Computed values

At the HSE06 with spin-orbit coupling level, SiSe [Pnma] shows a calculated band gap of 0.43 eV. At the r²SCAN level, ZrSnO4 [P2/c] (temperature: 300) shows a lattice thermal conductivity along c at 300 K by the Boltzmann equation in r2SCAN of 13.40 W/(m K). According to a learned potential, harmonic, on a structure that the potential relaxed and DFT didn't, FeV2O6 [C2/c] has a lowest optical phonon at Γ (negative if imaginary) by a learned potential of 62 cm⁻¹, a highest phonon at Γ without the LO shift by a learned potential of 946 cm⁻¹, a lowest phonon among the waves that double the cell (negative if imaginary) by a learned potential of 14 cm⁻¹ and a top of the phonon spectrum by a learned potential of 967 cm⁻¹. According to HSE06+D3, chalcopyrite AgAlS2 has a calculated band gap of 3.29 eV. As measured, it has a band gap of 3.19 eV (the energy of the direct band-edge exciton, at 300 K, by thermoreflectance spectroscopy, on a single crystal).